Calculated properties

Compound	Symmetry	System	Theory	Remark	Result	measured
ZrNbWN3	P-3m1	-	SevenNet-l3i5 (machine-learned potential)	-	lowest ω_opt(Γ) (< 0 if imaginary) -227.2 cm^-1	-
CsAsO3	Pmmn	-	GGA-PBEsol	-	maximum zone-centre vibrational frequency of the computational cell 913.2 cm^-1	-
TiNb2C2	R-3m	-	GGA-PBEsol	-	compression modulus 239 GPa	-
ScIr2Al3	P6/mmm	using the YIr2Al3 cell parameters	r2SCAN meta-GGA	-	calculated band-gap energy 0.00 eV	-
GaAl3AsSb3	R3m	-	HSE06 hybrid DFT	without LO-TO splitting	highest-frequency Γ mode without LO–TO splitting 361 cm^-1	-
elpasolite-type Cs2NaAlF6	-	under biaxial strain of +2% in the (001) plane, other dimensions fixed	DFT-LDA	-	calculated Eg (direct) 6.967 eV	-
pyrite-type PbO2	Pa-3	-	GGA-PBEsol	-	volume per atom 13.0 A^3/atom	PbO2 (P42/mnm): volume = 13.88 Å³/atom (diffraction)
NaYO2	P63/mmc	uniaxially strained by +2% along [11-20]	r2SCAN meta-GGA	-	calculated Eg (direct) 4.646 eV	-
ordered Sn0.5Ge0.5O2	Cmmm	under biaxial strain of +3% in the (001) plane, other dimensions fixed	PBEsol+SOC	-	calculated Eg (direct) 0.482 eV	-
inverse perovskite Ti3InN	-	-	vdW-DF3-opt1	-	volume per atom 14.4 A^3/atom	-
PbMg4SeTe4	I4/mmm	-	DFT-LDA	-	electron effective mass 0.25 m_0	-
Zn2ZrTiO6	R3	-	GGA-PBEsol	without LO-TO splitting	highest-frequency Γ mode without LO–TO splitting 743 cm^-1	-
CrRh5	Cmmm	-	GGA-PBEsol	-	compression modulus 282 GPa	-
BeZn2Te3	Cc	-	HSE06 hybrid DFT	-	volume per atom 26.6 A^3/atom	-
Cu2S	C2/m	-	HSE06+D3(BJ)	-	calculated band-gap energy 0.80 eV	Cu2S (chalcocite, P21/c): band gap = 1.2 eV (direct)
ordered In0.5Ga0.5S	R3m	uniaxially strained by +0.5% along [0001]	r2SCAN+D4	-	calculated Eg (direct) 1.572 eV	-
Mg4ZnSSe4	R3m	-	SCAN+rVV10	-	harmonic mean of the directional hole effective masses 0.506 m_0	-
Ti4AuInC2	P-6m2	-	MS2	-	formation energy -0.72 eV/atom	-
CsKAuSb	Ama2	-	r2SCAN-L	doubtful: it includes the strain energy of another functional's geometry	formation energy -0.58 eV/atom	-
TaMoW2	Fm-3m	-	SevenNet-0 (machine-learned potential)	-	compression modulus 268 GPa	-
Cd2Si2PSb2As	C2	-	GGA-PBEsol	-	formation energy 0.00 eV/atom	-
AgPbTeF	P4/nmm	P = 6 GPa	GGA-PBEsol	-	lowest ω_opt(Γ) (< 0 if imaginary) 48.29 cm^-1; average high-frequency dielectric constant 12.54; n_avg (long-wavelength limit, mean over directions) 3.541	-
RbPbSbBr6	P312	-	DD-r2SCANH	-	calculated band-gap energy 4.48 eV	-
Ba4Mg2BiAsSb2	Pm	-	GGA-PBEsol	-	volume per atom 35.4 A^3/atom	-